DFT results

According to DFT-PBEsol, a two-dimensional (2D) nanosheet of FGeH6P has a computed smallest direct gap of 4.473 eV.
According to DFT-PBE, I2K4O in I4/mmm, tetragonal (+1% (100) biaxial strain) has a lattice constant c of 17.91 Å, a density of 2.736 g/cm³, a mean distance to the nearest neighbour of 2.947 Å, a shortest distance from I to its first shell of neighbours of 3.716 Å, a longest distance from I to its first shell of neighbours of 3.800 Å and a strain normal to the (100) plane of -0.450 %.
According to DFT-PBEsol, HfZrNi2Al2 in Amm2 has a computed band gap of 0.0 eV.
According to PBE+D3(BJ), BiPbPd in I4mm, tetragonal has a lattice constant a of 3.363 Å, a lattice constant c of 12.73 Å, a density of 12.06 g/cm³, a mean distance to the nearest neighbour of 2.948 Å, a shortest distance from Bi to its first shell of neighbours of 2.919 Å and a longest distance from Bi to its first shell of neighbours of 2.919 Å.
At the DFT-PBE level, rock-salt EuTe in Fm-3m, cubic shows a largest spin moment on one atom of 6.617 μB, a Poisson's ratio (Hill average) of 0.218, a longitudinal speed of sound in a polycrystal of 3.132 km/s, a transverse speed of sound in a polycrystal of 1.880 km/s and an elastic Debye temperature of 190.0 K. Measurements on it find an ordered moment of 6.94 μB (NaCl type, for Eu, extrapolated to 0 K) and a Debye temperature of 189 K (single crystal, from elastic constants, from ultrasonic elastic constants at 77.6 K).
At the DFT (LDA) level, ordered NaBr0.75Cl0.25 in Pm-3m, cubic (+1% (001) biaxial strain) shows a mean electron mass of 0.31 electron masses.
According to MACE-MPA-0 (machine-learned potential), HfPtP2Cl2 in P2/m has a volume of 20 Å³ per atom.
According to PBE+D3(BJ), ordered W0.5Mo0.5Se2 in P-3m1, trigonal (+1% (0001) biaxial strain) has a strain normal to the (0001) plane of -0.388 %.
According to PET-OMAD-S (machine-learned potential), Co3GeNb3Si2Sn in Pm, monoclinic (uniaxial [100] strain of +1%) has a volume of 15 Å³ per atom.
According to DFT-PBEsol, TiGeO4 in Cmmm (-0.5% biaxial strain in the (010) plane) has a computed smallest direct gap of 1.232 eV.
According to rVV10, ordered Cd0.5Zn0.5O in P4/mmm, tetragonal has a computed band gap of 0.0 eV.
According to PW91, O6Sr2TiZr in P4/mbm, tetragonal (remark: doubtful) has a mean electron mass of 0.66 electron masses.
At the DFT-PBEsol level, GeMgN2 in R-3m, rhombohedral ((0001) in-plane biaxial strain of +2%, no out-of-plane cell relaxation) (remark: without LO-TO splitting) shows a top optical phonon of 637 cm⁻¹.
According to DFT-PBE, CdMnO2 in R-3m (+1.5% biaxial strain in the (0001) plane) (remark: not the ground state; doubtful) has a density of states within about 0.2 eV of the Fermi level of 0.147 states/eV per atom and a spin polarisation near the Fermi level of 84.65 %.
According to MACE-MPA-0 (machine-learned potential), a two-dimensional (2D) nanosheet of NbS2 has a mean in-plane Young's modulus of the sheet of 65.20 N/m.
At the PBE+D3(BJ) level, SbVSe4 in P-6m2 (-2% biaxial strain in the (0001) plane) shows a density of states within about 0.2 eV of the Fermi level of 0.429 states/eV per atom, a spin polarisation near the Fermi level of -26.91 %, a largest spin moment on one atom of 0.927 μB, an energy relative to the unstrained cell of 7.553 meV/atom and a mean in-plane stress, positive in tension of -2.411 GPa.